First-principles data

r²SCAN run on Mo2GaC MAX phase [P63/mmc], -2.4% biaxial strain in the (0001) plane finished: DOS within ~0.2 eV of EF = 0.521 states/eV per atom
GGA-PBEsol run on Co3 Ni1 Ru1 Si10 [Cm, #8], +1% [010] uniaxial strain finished: DOS within ~0.4 eV of EF = 0.356 states/eV per atom, E(ε) − E(0) = 0.666 meV atom⁻¹, tension-positive uniaxial stress = 1.630 GPa
LDA run on S4 Sn1 V1 [P3m1, #156], (0001)-plane biaxial strain: -0.75% finished: largest on-site spin moment = 1.102 μB
GGA-PBE run on CuCo7 [Cmm2] finished: volume per atom = 11.0 Å3/atom
GGA-PBEsol run on MnP-type ZrTe finished: volume per atom = 23.6 Å3/atom [experimental value: volume 24.20 Å³/atom (293 K, diffraction)]
HSE06@PBE run on Ge4 Hf1 N8 Si1 [C2/m, #12], -1.5% [001] uniaxial strain finished: calculated band gap = 2.25 eV
GGA-PBEsol run on hcp Al finished: ρ = 2.742 g/cm3, mean nearest-neighbour distance = 2.847 angstrom, lattice parameter a = 2.847 angstrom, cell parameter along the c axis = 4.656 angstrom, average of the 12 shortest interatomic distances from the Al site = 2.848 angstrom [experimental value: Al (Fm-3m): density 2.6989 g/cm³ (293 K, 99.996% purity)]
PET-MAD-S 1.6 (machine-learned potential) run on Cu2ZnSnS4 [I-42m] finished: elastic stiffness coefficient c44 = 41.52 GPa
SevenNet-l3i5 (machine-learned potential) run on AlB2N2P [Imm2], -3.6% biaxial strain in the (001) plane, other dimensions held finished: E(ε) − E(0) = 26.87 meV atom⁻¹, mean biaxial stress (tension positive) = -9.463 GPa
GGA-PBEsol run on CrIr3 [Pm-3m] finished: magnetic moment = 0.30 μB per atom
PBE+U run on Cu2 Mn5 Nd1 O12 [Immm, #71] finished: formation enthalpy = -1.98 eV per atom
PBE+D3(BJ) run on Sb2Te3, sheet finished: E_vac − E_VBM = 4.91 eV
PBE+U run on Fe3Sb4O6F6 [I-43m] finished: formation enthalpy = -2.13 eV per atom
EAM (force field) run on Mo3 W1 [P2/m, #10], (001) plane strained biaxially by +3%, remaining dimensions unchanged finished: E(ε) − E(0) = 54.49 meV atom⁻¹, mean biaxial stress (tension positive) = 17.26 GPa
PBE+D3 run on In4GaP3As2 [R3m], +1.2% biaxial strain in the (0001) plane finished: volume per atom = 26.9 Å3/atom
rev-vdW-DF2 run on Mo1 Ni1 Si1 [F-43m, #216] (remark: doubtful: it includes the strain energy of another functional's geometry) finished: formation enthalpy = 0.05 eV per atom
vdW-DF-C09 run on Co1 Ge4 Ni1 Pt2 [Pm, #6], -0.8% [100] uniaxial strain finished: volume per atom = 14.8 Å3/atom
GGA-PBEsol run on Al2 Fe1 La3 O9 [P4/mmm, #123], +2% strain along the [001] axis, no transverse cell relaxation finished: calculated band gap = 0.00 eV
PBE+D3+SOC run on tetragonal LaOF [P4/nmm] finished: calculated band gap = 4.69 eV
r²SCAN run on Cd1 Mg1 O6 Sn2 [Cm, #8], -3% strain along the [100] axis, no transverse cell relaxation (remark: doubtful) finished: direction-averaged hole mass mh (harmonic mean) = 4.884 m_0
r²SCAN run on Ga2 Na1 [I4/mmm, #139] finished: DOS within ~0.2 eV of EF = 0.255 states/eV per atom, avg. Fermi velocity vF = 10.15 10⁵ m/s
PBEsol+U run on Mg1 Pb1 S2 [R3m, #160] finished: calculated lowest direct band-gap energy E_dir = 1.679 eV
GGA-PBEsol run on Cu1 Ta1 [C2/m, #12], -1.5% [100] uniaxial strain finished: lattice parameter a = 12.29 angstrom, unit-cell parameter b = 4.175 angstrom, ρ = 13.59 g/cm3, mean nearest-neighbour distance = 2.487 angstrom, average lateral strain = 0.666 %
mBJ run on La1 Li1 Mo2 O8 [I-4, #82] (remark: doubtful) finished: direction-averaged hole mass mh (harmonic mean) = 2.652 m_0